D022 TaAl3 [I4/mmm] by MACE-MPA-0 (machine-learned potential) => cell volume per atom 15 Å³ per atom; vs experimental value: volume 15.75 Å³/atom (293 K, diffraction)
BN [Fmm2], -3% biaxial strain in the (010) plane by rev-vdW-DF2 => cell volume per atom 8 Å³ per atom; vs experimental value: unstrained BN (F-43m): volume 5.91 Å³/atom (diffraction)
T2-Al2MgC2, +2% [11-20] uniaxial strain by PBEsol => cell volume per atom 12 Å³ per atom; vs experimental value: unstrained Al2MgC2 (P-3m1): volume 11.49 Å³/atom (298 K, diffraction)
rhombohedral sodium azide, at a pressure of 10 GPa by LDA => cell volume per atom 11 Å³ per atom
CaIn2 [P63/mmc] by LDA => cell volume per atom 25 Å³ per atom
cubic cesium cadmium tribromide by SCAN => cell volume per atom 34 Å³ per atom; vs experimental value: volume 30.28 Å³/atom (diffraction)
Al4PAs3 [R3m, no. 160] by r²SCAN => cell volume per atom 22 Å³ per atom
hcp elemental lithium by PBE => cell volume per atom 20 Å³ per atom; vs experimental value: volume 21.34 Å³/atom (78 K, diffraction)
AlZn [Fd-3m, no. 227] by r²SCAN => cell volume per atom 16 Å³ per atom
NaNCO [R3m] by RPBE => cell volume per atom 16 Å³ per atom; vs experimental value: volume 13.93 Å³/atom (diffraction)
Zr2Si [I4/mcm] by SevenNet-l3i5 (machine-learned potential) => cell volume per atom 20 Å³ per atom; vs experimental value: volume 19.29 Å³/atom (diffraction)
elemental sodium [Im-3m, no. 229] by LDA => cell volume per atom 33 Å³ per atom; vs experimental value: volume 37.98 Å³/atom (78 K, diffraction)